Computed values

cubic GeTe by LDA => volume per atom 25.5 Å³ per atom; vs expt.: volume 27.16 Å³/atom (diffraction)
RhCo3 intermetallic (space group #187), at 5 GPa by GGA-PBEsol => unit cell dimension a 2.534 Å, lattice parameter c 7.975 Å, crystal density 10.47 g/cm³, avg. NN distance rNN 2.438 Å, minimum first-shell coordination distance d_min of Rh 2.534 Å, longest Rh–X distance (X = first-shell neighbor) 2.541 Å